Formula; Space group; Case; Theory; Mean atomic volume [A^3/atom]; measured
ordered TiSn0.5Si1.5C3; #1; -; HSE06 hybrid DFT; 12.4; -
ordered Sn0.1Ge0.1Si0.8; #44; -; PET-OMat-S (machine-learned potential); 22.0; -
C6Nb2Si3W; #156; -; MACE-MPA-0 (machine-learned potential); 12.1; -
B8MnV5; #5; -1% biaxial strain parallel to (100); GGA-PBEsol; 8.1; -
Ge3Pt2Se5; #166; at p = 3 GPa; GGA-PBEsol; 18.8; -
Sc2SiSe; R-3m; -; r2SCAN meta-GGA; 20.7; -
Pd3SSe4Sn; #156; -; rev-vdW-DF2; 19.9; -
Si2Sr3Zn4; #12; -; DFT-LDA; 22.5; -
Ta; #227; -; MACE-MPA-0 (machine-learned potential); 18.9; Ta (P-421m): volume = 18.44 Å³/atom (295 K, diffraction)
Ba2IrSe6Sr; #225; -; GGA-PBEsol; 28.8; -
LaZrNO2; Pmma; -; GGA-PBEsol; 14.2; -
ordered Sn0.75Ge0.25O2; #21; -; SG4; 12.9; -
C7H8O2Te; #2; -1.5% strain applied along the [010] axis; r2SCAN+D3(BJ); 10.5; -
Cr5Se4; #87; -; GGA-PBEsol; 14.9; -
BaAgZn6; P4/mmm; -; WC; 19.4; -
Al4NiTi; #2; -; GGA-PBEsol; 15.0; -